Sc₃AlGaN₅ (Imm2, #44), +2.25% biaxial (010) strain at constant perpendicular cell length by HSE06 → calculated band gap 1.98 eV
MnSnO₄ (Cmmm, #65) by PBE → shear modulus (Hill average) 86.94 GPa, Young's modulus (Hill average) 226.8 GPa, largest spin moment on one atom 2.767 μB, Poisson's ratio (Hill average) 0.304, longitudinal speed of sound in a polycrystal 7.213 km/s, transverse speed of sound in a polycrystal 3.825 km/s
SrCaSn₂O₆ (P4/mmm, #123) by HSE06 → calculated band gap 2.82 eV
MgCd2S3 (Cmc21) by PBEsol → static dielectric constant 8.4
NiCu₃ (Pm3̄m, #221), at the lattice parameters of PtCu₃ by PBEsol → net magnetic moment 0.00 μB per atom
AlBAs₂ (P6̄m2, #187) by PBE+D3(BJ) → volume 25.1 Å³ per atom
TiPtIr₂Si₄ (Pm, #6), -1.5% uniaxial deformation along [001] by PBEsol → volume 14.7 Å³ per atom
Mn₂AlB₂ MAB phase, spin-polarized, FM by PBE → formation energy -0.48 eV per atom
NiAl (Amm2, #38), starting from the Pm structure by PET-OMat-S (machine-learned potential) → volume 12.4 Å³ per atom [experiment: NiAl (Pm-3m): volume 11.96 Å³/atom (diffraction)]
VCl₃ (R3̄, #148), P = 4 GPa by PBE+D3(BJ) → lattice constant a 5.741 Å, lattice constant c 16.23 Å, density 3.382 g/cm³, mean distance to the nearest neighbour 2.340 Å, shortest distance from V to its first shell of neighbours 2.340 Å, longest distance from V to its first shell of neighbours 2.342 Å [experiment: VCl3 (R-3) at ambient pressure: a = 6.045, c = 17.45 Å (X-ray diffraction), density 2.82 g/cm³ (293 K, pyknometry)]
Li₈Eu₂Nd₅Ge₁₀ (Cmmm, #65) by PBE+U → volume 21.1 Å³ per atom
Ga₃AlAs₄ (P4̄m2, #115) by PBEsol → calculated smallest direct gap 0.732 eV [experiment: Ga0.75Al0.25As (alloy, F-43m): band gap 1.81 eV (film, 300 K, direct, reflectivity)]
MnPt (P4/mmm, #123) by PBEsol (remark: doubtful: the run may have ended in a false, metastable or unconverged electronic or spin state) → density of states within about 0.4 eV of the Fermi level 0.592 states/eV per atom, largest spin moment on one atom 3.443 μB [experiment: ordered moment 4.3 μB (for Mn, neutron diffraction)]
NbWN₂Cl₂ (Cm, #8), +1.2% equibiaxial strain in (100) by PBE+D3(BJ) → density of states within about 0.2 eV of the Fermi level 0.295 states/eV per atom, energy relative to the unstrained cell 4.724 meV/atom, mean in-plane stress, positive in tension 4.379 GPa
In₂Ga₂SSe₃ (P3m1, #156) by MACE-MPA-0+D3(BJ) (machine-learned potential) (remark: without LO-TO splitting) → highest zone-center phonon frequency 291 cm⁻¹
WMoO₆ (P4/n, #85) by TPSS → volume 14.1 Å³ per atom